Simulation summary

compound & symmetry & system & theory & remark & result & lab value \\
\hline
zirconium tungsten carbide ZrWC2 & No. 25 & -3% strain along [001], no Poisson relaxation & WC & - & electronic DOS in a window of about ±0.2 eV centered on the Fermi energy 0.721 states/eV per atom; average vF 3.086 10⁵ m/s & - \\
Ge7 Si1 & No. 156 & - & WC & doubtful: it includes the strain energy of another functional's geometry & ΔHf 0.0 eV per atom & - \\
YC6 & Pm-3m & - & WC & - & computed energy band gap 0.0 eV & - \\
TiV3O8 & P2/m & +1% biaxial strain in the (001) plane, other dimensions held & GGA-PBEsol & - & electronic DOS in a window of about ±0.4 eV centered on the Fermi energy 0.488 states/eV per atom; spin polarization around the Fermi energy 81.35 %; largest atomic spin magnetic moment 1.149 μ_B; elastic strain energy 2.984 meV per atom; mean in-plane stress (negative in compression) 5.289 GPa & - \\
TiGeSiO6 & P2 & -1.2% uniaxial strain along [001] & r²SCAN & - & directionally averaged hole effective mass (harmonic mean) 2.466 mₑ; elastic strain energy 0.583 meV per atom; applied uniaxial stress (σ > 0 for tension) -0.918 GPa & - \\
tantalum chromium nitride TaCrN2 & No. 44 & - & r²SCAN & doubtful: it includes the strain energy of another functional's geometry & ΔHf -0.9 eV per atom & - \\
Ga3As2Sb & P3m1 & +2.25% shear strain between [11-20] and [1-100] & GGA-PBEsol & - & mean nearest-neighbour distance 2.477 Å; minimum first-shell coordination distance d_min of Ga 2.444 Å; maximum first-shell bond length around gallium 2.642 Å & - \\
potassium indium gold sulfide K6InAuS4 & No. 148 & - & GGA-PBE & - & cell volume per atom 35 Å3/atom & - \\
intermetallic CoMg2 & No. 164 & - & GGA-PBEsol & - & electronic DOS in a window of about ±0.2 eV centered on the Fermi energy 0.762 states/eV per atom; spin polarization around the Fermi energy -48.03 %; largest atomic spin magnetic moment 1.231 μ_B & - \\
molybdenum cobalt germanide MoCo2Ge & No. 225 & - & PET-OMat-S (machine-learned potential) & - & cell volume per atom 13 Å3/atom & - \\
intermetallic ScPtSn2 & No. 123 & at the lattice parameters of LuPtSn2 & GGA-PBEsol & doubtful & average vF 6.042 10⁵ m/s & - \\
aluminum indium gallium antimonide AlInGa2Sb4 & No. 6 & (001) in-plane biaxial strain of -0.8% & GGA-PBE & doubtful: the k-mesh, or the interpolation on it, may be too coarse & mean in-plane stress (negative in compression) -0.737 GPa & - \\
Al3 As2 Sb1 & No. 156 & - & MACE-MPA-0 (machine-learned potential) & - & C44 26.17 GPa & - \\
intermetallic AgPt7 & No. 225 & - & GGA-PBE & doubtful & electronic DOS in a window of about ±0.2 eV centered on the Fermi energy 1.246 states/eV per atom & - \\
intermetallic Ti2TaNbRu4 & No. 47 & - & GGA-PBE & - & electronic DOS in a window of about ±0.2 eV centered on the Fermi energy 0.799 states/eV per atom; G_Hill 79.26 GPa; Hill-averaged Young's modulus 213.1 GPa & - \\
Al1 P3 Sb2 & No. 187 & - & WC & - & electronic DOS in a window of about ±0.2 eV centered on the Fermi energy 0.300 states/eV per atom & - \\
magnesium cadmium gallium oxide MgCdGa4O8 & No. 216 & - & SevenNet-0+D3(BJ) (machine-learned potential) & - & ΔHf -2.0 eV per atom & - \\
GaLuO3 & R3 & - & HSE06@PBE & - & computed energy band gap 5.1 eV & - \\
PtNiS2 & Pmmm & -1.5% biaxial strain in the (001) plane & GGA-PBEsol & - & electronic DOS in a window of about ±0.2 eV centered on the Fermi energy 0.202 states/eV per atom; elastic strain energy 3.900 meV per atom; mean in-plane stress (negative in compression) -2.368 GPa & - \\
scandium phosphide ScP & No. 194 & - & GGA-PBEsol & - & G_Hill 20.31 GPa; Hill-averaged Young's modulus 56.14 GPa & - \\
intermetallic Nb3Mo3Al2 & No. 25 & - & revPBE & - & computed energy band gap 0.0 eV & - \\
Cl2 F4 Na2 W1 & No. 123 & - & PET-MAD-S 1.6 (machine-learned potential) & doubtful: it relaxed to a cell whose proportions differ from the given one's by over 8% & C11 97.72 GPa; C12 0.25 GPa; C13 -1.64 GPa; C33 9.68 GPa; C44 -6.42 GPa & - \\
CdHgZn2Se4 & P3m1 & - & GGA-PBEsol & - & lowest optical phonon frequency at Γ (imaginary shown as negative) 20.77 1/cm & - \\
selenospinel CuRh2Se4 & - & (001) in-plane biaxial strain of +0.8% & r²SCAN & - & electronic DOS in a window of about ±0.4 eV centered on the Fermi energy 0.453 states/eV per atom; elastic strain energy 1.059 meV per atom; mean in-plane stress (negative in compression) 1.109 GPa & - \\
lithium titanium cobalt carbide LiTiCo6C2 & No. 123 & - & r²SCAN & - & electronic DOS in a window of about ±0.2 eV centered on the Fermi energy 0.440 states/eV per atom; spin polarization around the Fermi energy -11.36 %; largest atomic spin magnetic moment 1.605 μ_B & - \\
FeRu & P4/mmm & +1% uniaxial strain along [100] & GGA-PBEsol & doubtful & cell volume per atom 12 Å3/atom & - \\
chalcopyrite CdSiAs2 & I-42d & - & GLLB-SC & - & computed energy band gap 1.3 eV & band gap = 1.6 eV \\
indium gallium aluminum sulfide In2GaAlS6 & No. 146 & - & GGA-PBE & doubtful: it includes the strain energy of another functional's geometry & ΔHf -0.6 eV per atom & - \\
vanadium oxide VO2 & No. 141 & - & SevenNet-l3i5 (machine-learned potential) & - & ΔE relative to I4/mmm -105.9 meV per atom & - \\
8H-SiC & - & (0001) in-plane biaxial strain of +1.5% & GFN1-xTB (tight binding) & - & cell volume per atom 12 Å3/atom & unstrained SiC (8-layer polytype, P63mc): volume = 10.34 Å³/atom (diffraction) \\
Ge1 Na2 S4 Sr1 & No. 121 & - & GGA-PBEsol & - & ΔHf -1.2 eV per atom & - \\
Heusler MnRh2Sn & Fm-3m & - & MACE-MPA-0 (machine-learned potential) & - & G_Hill 40.51 GPa; Hill-averaged Young's modulus 113.2 GPa; C11 196.9 GPa; C12 177.9 GPa; C44 94.26 GPa; νH 0.398 & - \\